First-principles data

When PbSe in Cmcm is calculated with DFT-LDA, the average volume per atom is 26.6 Å³ per atom. When PbSe (Fm-3m) is measured, the volume is 28.45 Å³/atom (120 K, diffraction).

When AlGa3P2Sb2 in Cm is calculated with r²SCAN+rVV10, the density of states within about 0.2 eV of the Fermi energy is 0.294 states/eV per atom.